## lanthanum oxide [Ia-3, no. 206], on the lattice of Gd2O3
DFT (PBE) results
calculated band gap: 3.5 eV
measured: La2O3 (C-form, Ia-3): optical gap 5.6 eV (film, onset of strong absorption, UV absorption edge)

## zirconium dibromide, isolated sheet, on the lattice of ZrI2
r2SCAN meta-GGA results
calculated band gap: 0.3 eV

## ScInO3 [R3c, no. 161], at 12 GPa
HSE06 hybrid DFT results
calculated band gap: 4.8 eV

## Pb4S3Se [R-3m], -1.5% biaxial strain in the (0001) plane
HSE06 hybrid DFT results
calculated band gap: 0.4 eV

## Rb2Pd3Se4 [Fddd, no. 70]
HSE06 hybrid DFT results
calculated band gap: 1.9 eV

## TaVO5 [I4mm, no. 107]
HSE06 hybrid DFT results
calculated band gap: 1.3 eV

## Hf2ZrSiO8 [Cm]
DFT (PBE) results
calculated band gap: 3.6 eV

## tantalum nitride [I4_1md, no. 109], -2% biaxial strain in the (001) plane
rev-vdW-DF2 results
calculated band gap: 0.5 eV
measured: unstrained TaN (ε, hexagonal, P-62m): band gap 0 eV (a metal, no gap)

## cubic Ba2BiSbO6, +1.2% biaxial strain in the (001) plane
r2SCAN meta-GGA results
calculated band gap: 2.1 eV

## Al2ScN3 [P3m1, no. 156], +4.5% uniaxial strain along [1-100]
HSE03 results
calculated band gap: 4.2 eV

## Mo4S6SeTe [Pm, no. 6], at 8 GPa
LDA (VWN) results
remark: doubtful: the gap is so narrow that the bands may be crossed or inverted
calculated band gap: 0.0 eV

## PbSnO2, sheet
PBE0@PBE results
calculated band gap: 4.0 eV

## bismuth tellurochloride [P6_3mc, no. 186]
GW (G0W0 from PBE) results
calculated band gap: 1.8 eV
measured: band gap 0.7 eV (polar hexagonal layered, optical spectroscopy)

## 2H-aluminum phosphide
HSE06@PBE results
calculated band gap: 2.7 eV
measured: AlP (zincblende, F-43m): band gap 2.45 eV (298 K, indirect)

## Ba2TiSnO6 [P4/mmm, no. 123]
MS2 results
calculated band gap: 2.2 eV

## AgCu5Sn2 [Pm], -1.5% uniaxial strain along [100]
DFT-LDA results
calculated band gap: 0.0 eV